First-principles data

Within rev-vdW-DF2, KEuSiS4 in P21 is found to have a Eu spin moment of 6.38 Bohr magnetons.
When BiI3 (R-3) is measured, the formation enthalpy is -150 kJ/mol, or -0.389 eV/atom (298 K). rhombohedral BiI₃ in R3̄, no. 148 was studied in PBE+D3, where its heat of formation equals -0.45 eV per atom.
In the lab, Mn2P2O7 (C2/m) shows a refractive index of 1.695 (at 589 nm). Within HSE06+D3, thortveitite-type Mn₂P₂O₇ in C2/m, no. 12 (remark: D3 may have made this false; of the electrons alone, at long wavelengths) is found to have a refraction index of 1.71 and an optical birefringence of 0.0257.
Experimentally, CaAl2Si2O7(OH)2·H2O (Cmcm) has a formation enthalpy of -4858.5 kJ/mol for CaAl2Si2O8(H2O)2, or -2.6503 eV/atom (lawsonite). lawsonite (CaAl₂Si₂O₇(OH)₂·H₂O) in Cmcm, no. 63 was studied in r2SCAN0, where its heat of formation equals -2.62 eV per atom.
In experiments on KPb2Cl5 (P21/c), the shear modulus is 11.1 GPa (monoclinic, G55 component) and the Young's modulus is 27 GPa (E3, approximate). KPb2Cl5 in P21/c was studied in vdW-DF-cx (remark: it relaxed far from the starting structure), where its shear modulus (isotropic average) equals 12.4 GPa, its polycrystalline Young's modulus E equals 32.2 GPa, its ν (polycrystalline) equals 0.297, its C11 equals 44.9 GPa, its C12 equals 21.8 GPa and its C13 equals 21.4 GPa.
Measurements on LaN (Fm-3m) find a = 5.305 Å (powder). rock-salt LaN in Fm-3m was studied in PBEsol, where its unit-cell parameter a equals 5.251 Å.
Measurements on Tm (P63/mmc) find a volume of 30.10 Å³/atom (diffraction). hcp Tm was studied in revPBE+D3, where its volume per atom equals 29.2 Å3/atom.
Na₂SrGeS₄ in R3c, no. 161 was studied in vdW-DF-cx, where its heat of formation equals -1.26 eV per atom.